DFT results

DFT (r2SCAN) gives Pd4Sr2P3 (space group I-4m2) a density of 6.72 g/cm^3, a decomposition energy ΔEd (compound minus competing phases) of -14 meV atom⁻¹, a cohesive energy of 4.32 eV atom⁻¹ and a density of states at the Fermi level of 0.36 per eV per atom.
r2SCAN, for the best-conducting or the mean polarisation gives Bi4Pt3Te2 (space group P31m) a lowest plasmon energy for the electric field along the most conductive direction or averaged over directions of 17.66 eV.
r2SCAN+rVV10 gives TaNaTe2 (space group P6_3/mmc) an atomic volume of 24.8 Å³/atom.
hybrid DFT (HSE06) gives CdPb2TeO6 (space group R-3) a ΔHf of -1.07 eV atom⁻¹.
In experiments on Hg3Y (P63/mmc), the volume is 22.56 Å³/atom (diffraction). DFT (r2SCAN) predicts that Hg3Y (space group P6_3/mmc) has an atomic volume of 23.4 Å³/atom.
DFT (r2SCAN) predicts that AlCu17Ni3Zr13 (space group P1) has an atomic volume of 15.7 Å³/atom.
DFT-PBE predicts that PdIr2OsCe2 (space group C2/m) has a ΔHf of -0.56 eV atom⁻¹.
hybrid DFT (HSE06) predicts that Na2RbH2F (space group I-4m2) has a calculated lowest direct bandgap of 4.75 eV.
r2SCAN+rVV10 predicts that YP8I3 (space group P-1) has an average electron effective mass of 0.23 m0.
hybrid DFT (HSE06) gives Cs2(HF2)Br (space group C2/m) a calculated lowest direct bandgap of 5.82 eV.
DFT (r2SCAN) gives L10 AuAg (space group P4/mmm) a net magnetic moment μ of 0.00 Bohr magnetons per atom.
r2SCAN+rVV10 gives GeSiCl (space group P-3m1) an atomic volume of 24.2 Å³/atom.